Calculated properties

tetragonal MoSnInYS8 [I-4m2] (under 3 GPa pressure) was studied in DFT (PBEsol), where its relative volume variation equals -4.366 %.
hexagonal Ga2La [P6/mmm] was studied in DFT (PBEsol) (remark: without LO-TO splitting), where its highest phonon wavenumber at q = 0 (without LO–TO splitting) equals 249 cm⁻¹.
Within DFT (PBEsol), a 2D form of ThTe2I2 is found to have a wavenumber of the lowest-lying optical phonon at the Brillouin zone centre (negative if imaginary) of 29.74 cm⁻¹.
hexagonal LaTe [P63mc] was studied in DFT-LDA (remark: doubtful: it relaxed to a cell whose proportions differ from the given one's by over 8%), where its atomic volume equals 39.8 Å³ per atom. Experiment gives LaTe (Fm-3m) a volume of 33.32 Å³/atom (diffraction).